Within r²SCAN, tetragonal Mn₂NaKAs₂ in P4/nmm is found to have a calculated VBM–CBM gap of 1.11 eV. monoclinic CoK₂I₃F in Cm was studied in r²SCAN+U, where its calculated VBM–CBM gap equals 3.06 eV. Within r²SCAN, monoclinic MnCaGe₂O₆ in C2/c is found to have a calculated VBM–CBM gap of 1.31 eV. Experimentally, it has a band gap of 3.44 eV (powder, diffuse reflectance). orthorhombic AuLuOSe in Cmme was studied in HSE, where its calculated VBM–CBM gap equals 0.96 eV. triclinic Mo₃MnK₄O₁₂ in P1̄ was studied in r²SCAN+U, where its calculated VBM–CBM gap equals 3.00 eV. Within HSE, monoclinic K₂C₂O₅ in C2 is found to have a calculated VBM–CBM gap of 6.84 eV. Within HSE, antifluorite Li₂Te is found to have a calculated VBM–CBM gap of 3.18 eV. Within GGA-PBE, Cs2Ag2SnTe4 in P42/mcm is found to have a calculated VBM–CBM gap of 0.25 eV.